Computed values

| Formula | Space group | System | Functional | Result | observed |
|---|---|---|---|---|---|
| KPdF4 | C2/c | - | r²SCAN+rVV10 | volume 14.3 Å³/atom | - |
| orthorhombic CuLuSrTe3 | Cmcm, no. 63 | - | r²SCAN+rVV10 | volume 28.6 Å³/atom | - |
| tetragonal BiO2Tl | P4/nmm, no. 129 | - | r²SCAN+rVV10 | exfoliation energy per unit area 22.4 meV/Å² | - |
| orthorhombic FeHf2O5 | Cmcm, no. 63 | - | PBE | largest local moment 3.27 Bohr magnetons; magnetic polarization J 0.00 T; energy of the lowest non-ferromagnetic order relative to the ferromagnetic state -25 meV per magnetic atom | - |
| cubic antiperovskite Ca3NSb | - | - | HSE06 | calculated min. direct gap 1.10 eV | - |
| Sc2CuHg | Fm-3m | - | PBEsol | calculated E_g 0.00 eV | - |
| Ag2Bi6Te5S5 | Pm | - | PBE | volume 30.3 Å³/atom | - |
| orthorhombic AsCTa3 | Cmcm, no. 63 | - | PBE | calculated E_g 0.00 eV | - |
| cubic cesium monoxide | Pn-3m, no. 224 | - | PBE | net magnetization 0.00 μB/atom | - |
| orthorhombic silver difluoride | Pbca, no. 61 | - | PBE | E_form -1.14 eV/atom | formation enthalpy = -364.9 kJ/mol (298 K) |
| monoclinic CdHg2Te4Tl2 | Cc, no. 9 | - | r²SCAN+rVV10 | volume 32.2 Å³/atom | - |
| Cs2NiP2 | Cmcm | - | PBE | net magnetization 0.00 μB/atom | - |
| YTaO4 | Cmc21 | no spin | r2SCAN | modulus of rigidity (G) 75 GPa; modulus of elasticity 185 GPa | YTaO4 (P2/c): Young's modulus = 182 GPa (film, nanoindentation) |
| triclinic Fe2Li2MoO5 | P1, no. 1 | - | r²SCAN+U | E_form -1.87 eV/atom | - |
| cubic GeLiMn2 | Fm-3m, no. 225 | - | r2SCAN | volume 14.0 Å³/atom | - |
| K2Al2As2O7 | P-3m1 | - | r2SCAN | E_form -2.24 eV/atom | - |